anatase TiO$_2$ (space group I4$_1$/amd), C2/c symmetry prior to optimization; GFN1-xTB (tight binding); calculated direct band gap: 1.776 eV; vs lab value: smallest direct gap 3.5 eV (anatase)
monoclinic HfO$_2$ (space group P2$_1$/c), uniaxial strain ε = +0.8% along [010]; DFT (r2SCAN); electron effective mass m*: 1.39 m_0
MgHgO$_{10}$ (space group C2/m); DFT (PBEsol); mean radius of the first coordination shell around the oxygen site: 1.972 Å
CuZnSn$_2$O$_6$ (space group R3); DFT (PBE); net spin moment: 0.10 μ_B/atom
GeSiS$_2$Se$_2$ (space group C2), ordered C2 structure with 50% unlike-atom pairs; HSE06+D3(BJ) (remark: doubtful: it includes the strain energy of another functional's geometry); energy relative to the C2 ordering with 67% unlike pairs: 3.218 meV atom⁻¹
CrMoN2 (space group R-3m), on the lattice of CrNbN2; LAK; near-Fermi-level density of states (DOS, window half-width ≈ 0.2 eV): 0.474 states/eV per atom; mean Fermi velocity ⟨v$_F$⟩: 3.850 10⁵ m/s; degree of spin polarisation around E$_F$: 21.68 %; maximum local spin moment: 2.752 μ_B
rock salt GeSe (space group Fm-3m), pressurized to 3 GPa; DFT (r2SCAN); lattice parameter a: 5.535 Å; crystallographic density D$_x$: 5.937 g/cm³; average nearest-neighbour interatomic distance: 2.768 Å; shortest Se nearest-neighbour distance: 2.768 Å; distance from selenium to the furthest atom in its first coordination sphere: 2.768 Å; (V − V$_0$)/V$_0$: -4.280 %; vs lab value: GeSe (high-temperature cubic B1, Fm-3m) at ambient pressure: a = 5.73 Å; GeSe (orthorhombic, Pnma) at ambient pressure: density 5.52 g/cm³
rock salt PbSe (space group Fm-3m), R3m symmetry prior to optimization; DFT-LDA; average volume per atom: 28.1 Å3/atom; vs lab value: volume 28.45 Å³/atom (120 K, diffraction)
Mg2GeSiO6 (space group R3), +1% biaxial strain in the (0001) plane; DFT-LDA; calculated direct band gap: 4.412 eV
AuO$_2$ (space group P4$_2$/mnm); WC; near-Fermi-level density of states (DOS, window half-width ≈ 0.2 eV): 0.337 states/eV per atom
HfTa3O8 (space group Cmmm); MACE-MPA-0 (machine-learned potential); average volume per atom: 10.5 Å3/atom
WMo2 (space group Fmmm); LDA (VWN); near-Fermi-level density of states (DOS, window half-width ≈ 0.2 eV): 0.560 states/eV per atom; mean Fermi velocity ⟨v$_F$⟩: 7.570 10⁵ m/s
AgAlTe$_2$ (space group I-42d); SCAN; electron effective mass m*: 0.12 m_0
BaB$_2$S$_4$ (space group Cc), ε$_{biax}$ = -1.2% in the (100) plane; MACE-MPA-0 (machine-learned potential); strain energy per atom: 1.314 meV atom⁻¹; average in-plane stress (tensile positive): -0.795 GPa
MoSSe (space group P-6m2); DFT-LDA; average volume per atom: 18.2 Å3/atom
Mg$_2$CdZnO$_4$ (space group P3m1), ordered P3m1 structure with 40% unlike-atom pairs; DFT (PBEsol) (remark: doubtful: it includes the strain energy of another functional's geometry); energy relative to the P3m1 ordering with 20% unlike pairs: -0.721 meV atom⁻¹
Pb$_2$ZrTiO$_6$ (space group P4mm), ε$_{biax}$ = +1.2% in the (001) plane; DFT-LDA; strain energy per atom: 2.431 meV atom⁻¹; average in-plane stress (tensile positive): 2.602 GPa
Cd5Se4Te (space group Imm2); optB88-vdW; average volume per atom: 31.3 Å3/atom
Hf$_8$O$_{13}$ (space group R-3), ε$_{biax}$ = -1.6% in the (10-10) plane; DFT (PBE); calculated direct band gap: 0.821 eV
cubic AlLaO$_3$ (space group Pm-3m), uniaxial strain ε = +2% along [110]; MACE-MPA-0+D3(BJ) (machine-learned potential); strain energy per atom: 4.399 meV atom⁻¹; σ$_{uniaxial}$ (tensile > 0): 6.411 GPa
WReS$_3$Te (space group P3m1); vdW-DF-cx; calculated E$_g$: 0.00 eV
Hf$_2$ZrGeO$_8$ (space group R3m); RPBE (remark: doubtful: it includes the strain energy of another functional's geometry); heat of formation: -2.60 eV/atom
HfSSe (space group P3m1); PET-OMAD-S+D3(BJ) (machine-learned potential); G$_{Hill}$: 32.42 GPa; E$_{Hill}$: 78.32 GPa; C$_{11}$: 126.1 GPa; C$_{12}$: 25.44 GPa; C$_{13}$: 16.12 GPa; C$_{33}$: 60.93 GPa
TeSe (space group I4/mmm); BLYP (remark: doubtful: it includes the strain energy of another functional's geometry); heat of formation: 0.26 eV/atom